Task: estimate the DFT (PBEsol) result for V3InO6 (space group R3).
Answer: net moment 0.6 μB/atom

Q: What does AM05 give for Bi substituting for Si in Pd2Si (space group Fm-3m) (1 in 8) (remark: doubtful: it includes the strain energy of another functional's geometry)?
A: The substitution energy is 2.7 eV.

Q: What does DFT (PBEsol) give for orthorhombic HgCd4S4Te(1 0 0) surface (space group Imm2, no. 44) (film thickness 8.5 Å)?
A: The ionization energy is 5.3 eV.

Q: What does MACE-MPA-0 (machine-learned potential) give for CoNi4 (space group C2/m)?
A: The volume is 11 Å³/atom.

Q: What does HSE06 hybrid DFT give for a neutral Cr-on-Li antisite in a sheet of LiCrBr4 (36-atom cell)?
A: The net spin moment of the cell is 23 μB and the largest spin moment on one atom is 3.541 μB.

Q: What does PBEsol+DMFT give for cubic SnRuMn2 (space group F-43m, no. 216)?
A: The largest lasting moment of a d shell in the paramagnet is 3.264 μB and the largest instantaneous moment of a d shell is 3.484 μB.

Task: estimate the DD-r²SCANH result for cooperite (PtS).
Answer: theoretical widest gap near the Fermi level 1.360 eV and theoretical gap between filled and empty levels 1.360 eV
In experiments on it, the band gap is 1.4 eV (powder, diffuse reflectance).

Q: What does HSE06 hybrid DFT give for the (001) surface of RuIrCu (space group P4/nmm) (10.8 Å film)?
A: The work function is 5.2 eV.